First-principles data

When tetragonal magnesium hafnium tin oxide (Mg2HfSnO6) in No. 123 is calculated with SevenNet-0 (machine-learned potential), the volume is 13.2 Å³ per atom.
We ran DFT (PBE) on Co2Ni2SiGe in P3m1 and found that its volume is 11.3 Å³ per atom.
When tetragonal B2 C1 Ni2 Y1 in No. 139 is calculated with DFT (PBE), the volume is 10.9 Å³ per atom.
When orthorhombic Ge1 O8 Si3 in No. 71 ((001) in-plane biaxial strain of +1.5%) is calculated with DFT (PBE), the volume is 8.7 Å³ per atom.
We ran DFT (PBE) on trigonal lanthanum aluminum yttrium oxide (LaAlY2O6) in No. 156 and found that its volume is 13.3 Å³ per atom.
When hexagonal barium zirconium selenide (BaZrSe3) in No. 194 is calculated with PET-OMat-S (machine-learned potential), the volume is 29.0 Å³ per atom.
In the lab, LiTaO3 (R3c) shows a volume of 10.57 Å³/atom (293 K, diffraction). When orthorhombic lithium tantalum oxide (LiTaO3) in No. 38 is calculated with SevenNet-l3i5 (machine-learned potential), the volume is 12.6 Å³ per atom.
When trigonal As1 In2 P1 in No. 156 is calculated with DFT (PBEsol), the volume is 26.8 Å³ per atom.
In experiments on CsCl (Fm-3m), the volume is 43.24 Å³/atom (diffraction). We ran DFT (PBEsol) on rock-salt CsCl in Fm-3m and found that its volume is 40.8 Å³ per atom.
When orthorhombic potassium tantalum niobium oxide (K3TaNb2O9) in No. 65 is calculated with SevenNet-0 (machine-learned potential), the volume is 13.3 Å³ per atom.
We ran DFT (PBEsol) on CsK in Pm-3m (-3% biaxial strain in the (001) plane) and found that its volume is 88.5 Å³ per atom.
We ran CHGNet 0.3.0 (machine-learned potential) on cubic Mn-Rh-Ni-Sn compound MnRhNiSn in No. 216 (P = 15 GPa) and found that its volume is 13.7 Å³ per atom.
We ran PET-OMat-S (machine-learned potential) on hexagonal tantalum aluminum carbide (Ta2Al3C4) in No. 194 (P = 7.5 GPa) and found that its volume is 10.9 Å³ per atom.
We ran SevenNet-l3i5 (machine-learned potential) on trigonal titanium niobium aluminum carbide (Ti3Nb3Al2C4) in No. 164 ((10-10) in-plane biaxial strain of +3%) and found that its volume is 13.8 Å³ per atom.
We ran DFT (PBE) on orthorhombic titanium niobium silicide (TiNbSi2) in No. 71 ((001) in-plane biaxial strain of -0.5%) and found that its volume is 15.3 Å³ per atom.
When monoclinic zirconium iodide (ZrI4) in No. 15 ((001) in-plane biaxial strain of -0.75%) is calculated with PET-OMAD-S+D3(BJ) (machine-learned potential), the volume is 34.5 Å³ per atom.
We ran DFT (PBEsol) on CuCrHfSe4 in P2/m and found that its volume is 19.5 Å³ per atom.
When rhombohedral Mn2 S1 Se1 in No. 166 ((0001) in-plane biaxial strain of +1.5%) is calculated with SevenNet-0 (machine-learned potential), the volume is 19.0 Å³ per atom.
We ran DFT-LDA on trigonal C1 N2 Ti3 in No. 164 ((0001) in-plane biaxial strain of +0.5%) and found that its volume is 9.4 Å³ per atom.
Experimentally, unstrained BaTiO3 (Pm-3m) has a volume of 12.87 Å³/atom (diffraction). We ran DFT (PBEsol) on cubic BaTiO3 in No. 221 (uniaxially strained by -0.5% along [110]) and found that its volume is 12.6 Å³ per atom.
Experiment gives Si3N4 (P63/m) a volume of 10.42 Å³/atom (diffraction). We ran r2SCAN meta-GGA on beta-Si3N4 in P63/m and found that its volume is 10.4 Å³ per atom.
Measurements on unstrained CrSb (P63/mmc) find a volume of 19.88 Å³/atom (diffraction). We ran DFT (PBEsol) on NiAs-type CrSb ((10-10) in-plane biaxial strain of +1.2%) and found that its volume is 19.6 Å³ per atom.
When unstrained CrN (Fm-3m) is measured, the volume is 8.92 Å³/atom (diffraction). When tetragonal chromium nitride (CrN) in No. 139 ((001) in-plane biaxial strain of +2.4%) is calculated with DFT-LDA, the volume is 8.4 Å³ per atom.
We ran DFT (PBEsol) on monoclinic aluminum gallium nitride (AlGaN2) in No. 8 and found that its volume is 10.9 Å³ per atom.
We ran DFT (PBE) on orthorhombic Ag-Cu-Al compound AgCuAl2 in No. 44 and found that its volume is 15.4 Å³ per atom.
We ran DFT (PBEsol) on monoclinic hafnium zirconium oxide (HfZrO4) in No. 7 ((001) in-plane biaxial strain of -1.6%) and found that its volume is 10.9 Å³ per atom.
When Co3NiSi4 in R3 (-2% biaxial strain in the (0001) plane) is calculated with PET-OMAD-S (machine-learned potential), the volume is 10.4 Å³ per atom.
When CdNi2O4 in I41/amd is calculated with DFT (PBEsol), the volume is 10.8 Å³ per atom.
We ran PET-OMat-S (machine-learned potential) on cubic vanadium cobalt nitride (VCo3N) in No. 221 and found that its volume is 10.6 Å³ per atom.
We ran DFT (PBE) on orthorhombic Ge2 O6 W1 in No. 21 and found that its volume is 20.6 Å³ per atom.
We ran DFT (PBE) on tetragonal cadmium lead telluride (CdPbTe2) in No. 123 (P = 4 GPa) and found that its volume is 29.7 Å³ per atom.
We ran PET-OMAD-S (machine-learned potential) on trigonal C3 Si2 Ta1 in No. 156 and found that its volume is 11.6 Å³ per atom.